Calculated properties

| crystal | space group | system | method | remark | result | measured |
|---|---|---|---|---|---|---|
| half-Heusler titanium cobalt antimonide | - | ε_[110] = +1.2%, uniaxial | r²SCAN | - | strain energy 1.520 meV atom⁻¹; longitudinal stress in uniaxial tension (+) or compression (−) 2.430 GPa | - |
| NbSeS | P-3m1 | - | rev-vdW-DF2 | - | N(E) within ~0.4 eV of EF 0.727 states/eV per atom | - |
| wurtzite silicon carbide | - | starting prototype: wurtzite | GFN1-xTB (tight binding) | - | relative total energy (P3m1 phase taken as zero) 24.12 meV atom⁻¹ | - |
| AgI (silver iodide) | Fm-3m | - | GGA-PBE | doubtful | static dielectric constant ε0 24.6 | AgI (sphalerite, F-43m): static permittivity 10 |
| RuCoSnAl | P4mm | -2% biaxial strain parallel to (001) | GGA-PBE | - | lattice constant a 3.038 Å; unit cell dimension c 6.117 Å; mass density 8.992 g/cm³; average nearest-neighbor distance 2.602 Å; distance from ruthenium to the closest atom in its first coordination shell 2.594 Å; maximum distance from Ru to its first-shell neighbors 3.227 Å | - |
| trigonal selenium | P3_221 | ε_[11-20] = +0.8%, uniaxial | PBE+D4 | - | cell volume per atom 24.4 Å³ per atom | unstrained Se (P3221): volume 27.10 Å³/atom (diffraction) |
| InGaAl2O6 | Cm | +1.5% biaxial strain in the (100) plane | PBE+D3(BJ) | doubtful | directional harmonic mean hole mass ⟨1/mh*⟩⁻¹ 3.132 m_0 | - |
| Pt2GeSi | Pmc2_1 | lattice fixed to that of Ni2GeSi | GGA-PBE | - | N(E) within ~0.2 eV of EF 0.200 states/eV per atom | - |
| ZnSnF6 (zinc hexafluorostannate) | Pm | -4.5% biaxial strain parallel to (100) | GGA-PBE | - | cell volume per atom 12.9 Å³ per atom | unstrained ZnSnF6 (R-3): volume 13.55 Å³/atom (diffraction) |
| Ta3PdSi4 | Pm | - | GGA-PBEsol | - | ΔEf -0.37 eV atom⁻¹ | - |
| antiperovskite Fe3RhN | - | -1% biaxial strain parallel to (001) | GGA-PBEsol | - | total magnetic moment per atom 1.55 μ_B/atom | unstrained Fe3RhN (Pm-3m): net moment 1.66 μB/atom (from the saturation magnetisation) |
| La2Pd2Pb | P4/mbm | - | GGA-PBE | doubtful: it includes the strain energy of another functional's geometry | ΔEf -0.81 eV atom⁻¹ | - |
| W2GeSi3 | Amm2 | ε_[100] = +1%, uniaxial | GGA-PBEsol | doubtful: the k-mesh, or the interpolation on it, may be too coarse | N(E) within ~0.2 eV of EF 0.123 states/eV per atom | - |
| Ta2NbAl9 | C2/m | - | GGA-PBEsol | doubtful: it includes the strain energy of another functional's geometry | ΔEf -0.36 eV atom⁻¹ | - |
| FePt2Ni | P3m1 | - | EAM (force field) | - | min. optical phonon freq. at Γ (imag. as negative) 60.57 cm⁻¹ | - |
| ScTaSb2Cl2 | P2/m | 4 GPa | PBE+D3(BJ) | - | N(E) within ~0.2 eV of EF 0.496 states/eV per atom | - |